Computed values

crystal & symmetry & system & method & remark & atomic volume [Å³/atom] & measured \\
\hline
SrCa3Mg6Ga2 & R3m & - & vdW-DF & - & 27.6 & - \\
Mg2LuAs2 & P-3m1 & - & LDA & - & 20.5 & - \\
MgZn2O3 & P3m1 & +2% isotropic strain within the (0001) plane & r2SCAN & - & 12.1 & - \\
NiAg3In2 & P-3m1 & - & r2SCAN & - & 17.4 & - \\
In3Ga2As4Sb & R3m & 4.5 GPa & PBEsol & - & 25.4 & - \\
CaMgTl2BrCl5 & P1 & - & PET-MAD-S 1.6 (machine-learned potential) & doubtful & 27.5 & - \\
Fe2BiSbO8 & Immm & uniaxially strained by +2.4% along [100] & r2SCAN+rVV10 & - & 11.5 & - \\
Ti2CuAl3 & P2/m & - & PBEsol & - & 14.8 & - \\
InGa2BSb4 & Pm & +2% biaxial strain in the (001) plane & r2SCAN & - & 28.3 & - \\
CaDyIr2Al & C2 & - & MACE-MPA-0 (machine-learned potential) & - & 20.4 & - \\
ZrCd2 & Fddd & - & OFR2 & - & 21.3 & - \\
CsLaIn2I6 & R3 & - & LDA & - & 45.5 & - \\
Ag2ZnSiS2Te2 & C2 & - & PBEsol & - & 24.0 & - \\
InZrCu4 & F-43m & - & r2SCAN & - & 14.5 & - \\
Zr3NiCu2Al3 & P-62m & - & r2SCAN & - & 16.3 & - \\
AgAlS2 & P3m1 & - & PBEsol & - & 17.9 & volume 18.14 Å³/atom (diffraction) \\
AgTlSe2 & C2/m & - & PET-MAD-S 1.6 (machine-learned potential) & - & 23.4 & AgTlSe2 (P-31m): volume 28.01 Å³/atom (diffraction) \\
RbK2NaCl4 & P2/m & - & r2SCAN & - & 30.3 & - \\
Y2C electride & R-3m & - & MACE-MPA-0 (machine-learned potential) & - & 23.3 & volume 22.71 Å³/atom (diffraction) \\
Sn2Si2Ge3C & Cmm2 & - & PBEsol & - & 21.1 & - \\
MgZnSi2P4 & Cm & - & r2SCAN+rVV10 & - & 19.8 & - \\
In2AlGaSe6 & P1 & 8 GPa & r2SCAN & - & 23.3 & - \\
LuSeF & P4/nmm & - & SevenNet-l3i5 (machine-learned potential) & - & 17.0 & - \\
MgLi2SiTe4 & I-42m & - & LDA & - & 28.6 & - \\